Computed values

GGA-PBEsol gives a neutral indium vacancy in rhombohedral ordered Sc0.4In0.2Al0.4N [R3m, rhombohedral] (calculated in a cell of 40 atoms) a mean outward relaxation of the nearest neighbours around the defect of 0.079 Å and a maximum host-atom displacement of 0.114 Å.
In experiments on bulk GaAs (F-43m), the band gap is 1.5 eV (0 K). HSE06@PBE predicts that a (1 1 0)-oriented surface of GaAs (gallium arsenide) (t_film = 10.2 Å) has a calculated direct gap Eg,dir of 1.477 eV.
GGA-PBE gives a (0 1 0)-oriented surface of monoclinic ordered Ga1.5Al0.5AsBi [Cm, monoclinic] (t_film = 8.6 Å) a VBM depth below vacuum of 4.56 eV.
PBE+rVV10L gives a (100) film of MnAlGe (about 10 Å thick) an electron work function of 4.63 eV.
GGA-PBEsol predicts that the (001) surface of TaNO [C2/m] (19.2 Å film) has a VBM depth below vacuum of 6.10 eV.
GGA-PBEsol predicts that a (1 1 0)-oriented surface of tetragonal Ba2S3 (barium sulfide) [I4_1md, tetragonal] (t_film = 4.3 Å) has a calculated band gap Eg of 1.68 eV.
GGA-PBEsol predicts that trigonal Sn5SiC6 [P31m, trigonal] has a calculated band gap Eg of 1.49 eV.
SevenNet-0+D3(BJ) (machine-learned potential) gives cubic ordered Cs0.75Rb0.25H [Pm-3m, cubic] a bulk modulus B of 16 GPa.
GGA-PBEsol predicts that trigonal ordered Sn0.125Si0.375Ge0.5 [P3m1, trigonal] has an electronic DOS in a window of about ±0.4 eV centered on the Fermi energy of 0.101 states/eV per atom.
GGA-PBE gives a (1 1 0)-oriented surface of cubic intermetallic TiTaRu2 [Fm-3m, cubic] (t_film = 8.8 Å) an electron work function of 4.53 eV.
GGA-PBE gives a two-dimensional (2D) nanosheet of Bi2Te3 (bismuth telluride) a conduction band minimum below the vacuum level of 4.50 eV.
HSE06@PBE predicts that a (0 1 0)-oriented surface of orthorhombic YTlBr4 (yttrium thallium bromide) [Cmmm, orthorhombic] (t_film = 5.2 Å) has a calculated direct gap Eg,dir of 4.662 eV.
PBEsol+D3 predicts that ZnCdHg10Te12 [P1] (remark: doubtful: it includes the strain energy of another functional's geometry) has a formation enthalpy of -0.13 eV/atom.
LDA gives a (1 0 0)-oriented surface of orthorhombic ordered Ga0.6Al0.4As [Imm2, orthorhombic] (t_film = 4.1 Å) a conduction band minimum below the vacuum level of 3.76 eV.
r²SCAN gives the (11-20) surface of Ga2PAs [R3m] (9.7 Å film) a VBM depth below vacuum of 5.32 eV.
As measured, AlN (P63mc) has an electron affinity of 1.9 eV. GGA-PBE gives a (10-10)-oriented surface of AlN (aluminum nitride) (t_film = 8.1 Å) a conduction band minimum below the vacuum level of 3.12 eV.
PBE0 gives a two-dimensional (2D) nanosheet of rhombohedral SnBiSbSe4 [R3m, rhombohedral] (thickness 1 layer) (remark: doubtful: the step to a band edge, which was taken from another method's bands, may not hold here) a calculated band gap Eg of 1.36 eV.
GGA-PBE gives a neutral hydrogen interstitial in orthorhombic LaTaO4 (lanthanum tantalum oxide) [Cmc2_1, orthorhombic] (24-atom supercell, elemental reference states) (remark: doubtful: it includes the strain energy of another functional's geometry) a formation energy of 1.44 eV.
LDA+U predicts that mercury substituting for indium in hexagonal In2MnFeO6 (indium manganese iron oxide) [P-6m2, hexagonal] (1-in-6 replacement) (remark: not the ground state) has an electronic DOS in a window of about ±0.4 eV centered on the Fermi energy of 0.117 states/eV per atom, a near-EF spin polarization of 92.26 %, a total spin moment ms of the cell of 26 μ_B and a maximum site-projected spin moment of 4.058 μ_B.
PBE+D3(BJ)+SOC gives a slab cut parallel to the (0001) plane of Bi (approximately 8 Å thick, with Sb on the outermost Bi sites) (remark: doubtful) an electron work function of 4.62 eV.
GGA-PBE gives tantalum substituting for niobium (3-fold site) in triclinic ordered K0.5Li0.5NbO3 [P1, triclinic] (1-in-6 replacement) a lattice parameter a of 5.356 Å, a lattice constant b of 5.356 Å, a unit-cell edge length c of 6.996 Å, an average distance from the dopant site to its 3 nearest neighbors of 1.905 Å and a ΔV_atom/V_atom of 0.122 %.
HSE predicts that a two-dimensional (2D) nanosheet of gray As [R-3m, rhombohedral] (2L) has a conduction band minimum below the vacuum level of 3.93 eV.
As measured, ZnTe (P63mc) has a band gap of 2.3 eV (nanostructure, micro-photoluminescence of single nanowires at room temperature). HSE06@PBE gives the (10-10) surface of wurtzite ZnTe [P63mc] (14.8 Å film) a calculated band gap Eg of 2.47 eV.
GGA-PBE gives tetragonal ordered Zr0.5Ti0.5Cu [P4/mmm, tetragonal] a formation enthalpy of -0.10 eV/atom.